With DFT (PBE), we obtain for NaBiH6 in R-3 (+1.5% equibiaxial strain in (0001)) (remark: doubtful) a V/N of 14.2 Å^3/atom.
With PET-OMat-S (machine-learned potential), we obtain for Ga5P4As in R3m a lowest q = 0 optical phonon frequency ν_opt (minus sign if imaginary) of 50.95 cm-1.
With MACE-MPA-0 (machine-learned potential), we obtain for ordered Mg0.25Cd0.5Zn0.25O in Pm (-0.8% equibiaxial strain in (100)) a V/N of 14.3 Å^3/atom.
With MACE-MPA-0 (machine-learned potential), we obtain for WTiS3Te in P3m1 (remark: doubtful: it includes the strain energy of another functional's geometry) an E_f of -0.70 eV atom⁻¹.
Calculations on CsKGe2Br6 in Pm (-1% uniaxial strain along [100]) with HSE06@PBE yield a calculated energy gap of 3.91 eV.
Calculations on δ-TiN (-1.5% equibiaxial strain in (110)) with RPBE yield a density of states within about 0.2 eV of the Fermi energy of 0.412 states/eV per atom and an average electron speed at the Fermi level of 7.141 10⁵ m/s.
With rSCAN, we obtain for Pb3SnC2 in P-3m1 a density of states within about 0.4 eV of the Fermi energy of 0.390 states/eV per atom.
Calculations on Ni6GaSi in P4/mmm (under uniaxial strain of +1% in the [110] direction) with DFT-LDA yield a V/N of 10.4 Å^3/atom.
With DFT (PBE), we obtain for ordered InGa0.5Al0.5S3 in P-6m2 (P = 1.5 GPa) a relative volume variation of -1.913 %.
When GeTe (R3m) at ambient pressure is measured, a = 4.162, c = 10.672 Å (polycrystal, 295 K, XRD) and the density is 6.14 g/cm³. With r2SCAN meta-GGA, we obtain for rhombohedral GeTe (P = 4.5 GPa) a cell parameter a of 4.104 Å, a c-axis length of 10.35 Å, a crystallographic density Dx of 6.607 g/cm3, an avg. NN distance rNN of 2.787 Å, a min. Ge–1NN distance of 2.787 Å and a distance from Ge to its farthest first-shell neighbor of 3.089 Å.
Calculations on Pb4Zr2Sb2O13 in Imm2 (under uniaxial strain of -3.6% in the [100] direction, other dimensions fixed) with DFT (PBEsol) yield a calculated energy gap of 1.46 eV.
With PBE+D3(BJ), we obtain for CuSnO2 in P4mm a single-crystal elastic constant C13 of 27.32 GPa, a single-crystal elastic constant C33 of 14.50 GPa, a single-crystal elastic constant C44 of 3.94 GPa and a ν_VRH of 0.318.